DFT results

Formula & Space group & Theory & V(300 K) from r2SCAN with phonon contributions [Å3/atom] & lab value \\
\hline
LaCoNiAs2 & I-4m2, no. 119 & r2SCAN, at 300 K with vibrations & 17.85 & - \\
Ni2SbTe & P-6m2, no. 187 & r2SCAN, at 300 K with vibrations & 17.96 & - \\
Sc2InAl2 & Cmmm, no. 65 & r2SCAN, at 300 K with vibrations & 20.11 & - \\
zinc-blende cadmium sulfide & F-43m, no. 216 & r2SCAN, at 300 K with vibrations & 25.52 & volume = 24.81 Å³/atom (diffraction) \\